DFT results

BaCuP in P6_3/mmc, no. 194
functional: r²SCAN
remark: without LO-TO splitting
maximum zone-center phonon frequency (no LO-TO splitting): 227 cm^-1

ZnAt2 in P-3m1, no. 164
functional: r2SCAN+D3(BJ)
remark: without LO-TO splitting
maximum zone-center phonon frequency (no LO-TO splitting): 147 cm^-1

TaZrMoS6 in P3m1, no. 156
functional: r2SCAN+D3(BJ)
remark: without LO-TO splitting
maximum zone-center phonon frequency (no LO-TO splitting): 433 cm^-1

Sn3Ge8Si in P3m1, no. 156
functional: LDA
remark: without LO-TO splitting
maximum zone-center phonon frequency (no LO-TO splitting): 364 cm^-1

MgC2 in C2/m
functional: vdW-DF3-opt1
remark: without LO-TO splitting
maximum zone-center phonon frequency (no LO-TO splitting): 1908 cm^-1

Pb2SSe in I-42d, no. 122
functional: PET-OMat-S (machine-learned potential)
remark: without LO-TO splitting
maximum zone-center phonon frequency (no LO-TO splitting): 186 cm^-1

Cs2Rb2CdP2 in R-3m, no. 166
functional: PET-MAD-S 1.6 (machine-learned potential)
remark: without LO-TO splitting
maximum zone-center phonon frequency (no LO-TO splitting): 338 cm^-1

HgZnS2 in Pna21
functional: HSE06
remark: without LO-TO splitting
maximum zone-center phonon frequency (no LO-TO splitting): 320 cm^-1

Sc2TaC2 in C2/c, no. 15
functional: PBEsol
remark: without LO-TO splitting
maximum zone-center phonon frequency (no LO-TO splitting): 698 cm^-1

K2NiF4-type Ba2SnO4, [001], [100] shear strain component = +4.5%
functional: HSE06
remark: without LO-TO splitting
maximum zone-center phonon frequency (no LO-TO splitting): 607 cm^-1

CdSnN2 in I-42d, no. 122
functional: optB88-vdW
remark: without LO-TO splitting
maximum zone-center phonon frequency (no LO-TO splitting): 595 cm^-1

In2Ga2AlAs5 in I-4m2
functional: PBEsol
remark: without LO-TO splitting
maximum zone-center phonon frequency (no LO-TO splitting): 359 cm^-1

HfThI8 in I-4m2, no. 119
functional: r²SCAN
remark: without LO-TO splitting
maximum zone-center phonon frequency (no LO-TO splitting): 158 cm^-1

ramsdellite TiO2 in Pnma, at 5 GPa
functional: GFN1-xTB (tight binding)
remark: without LO-TO splitting
maximum zone-center phonon frequency (no LO-TO splitting): 771 cm^-1
measured: TiO2 (rutile, P42/mnm) at ambient pressure: highest zone-centre phonon 826 cm⁻¹ (Raman)

AgAlS2 in R-3m, -3.6% uniaxial strain along [1-100]
functional: PBEsol
remark: without LO-TO splitting
maximum zone-center phonon frequency (no LO-TO splitting): 473 cm^-1

RbAlBr6 in P1, no. 1
functional: HSE06
remark: without LO-TO splitting
maximum zone-center phonon frequency (no LO-TO splitting): 408 cm^-1

Sn2GeSi5 in Cmm2, no. 35
functional: r²SCAN
remark: without LO-TO splitting
maximum zone-center phonon frequency (no LO-TO splitting): 454 cm^-1

fluorite-type NiSi2, under biaxial strain of +1% in the (001) plane
functional: r²SCAN
remark: without LO-TO splitting
maximum zone-center phonon frequency (no LO-TO splitting): 348 cm^-1

Sc2S3 in C2/m, no. 12
functional: PBEsol
remark: without LO-TO splitting
maximum zone-center phonon frequency (no LO-TO splitting): 369 cm^-1

MoPt2 in Immm, no. 71, -3% [010] uniaxial strain, lateral dimensions fixed
functional: r²SCAN
remark: without LO-TO splitting
maximum zone-center phonon frequency (no LO-TO splitting): 200 cm^-1

Al3InPAsSb2 in Amm2, no. 38, keeping the Al3GaPAsSb2 lattice
functional: PET-OMAD-S (machine-learned potential)
remark: without LO-TO splitting
maximum zone-center phonon frequency (no LO-TO splitting): 410 cm^-1

Ga3NAs2 in I-4m2, no. 119, under biaxial strain of +0.5% in the (001) plane
functional: PBEsol
remark: without LO-TO splitting
maximum zone-center phonon frequency (no LO-TO splitting): 429 cm^-1

BiInO3 in R3c
functional: PBEsol
remark: without LO-TO splitting
maximum zone-center phonon frequency (no LO-TO splitting): 587 cm^-1

Cd3BiClI2 in Pm, no. 6
functional: LDA+SOC
remark: without LO-TO splitting
maximum zone-center phonon frequency (no LO-TO splitting): 216 cm^-1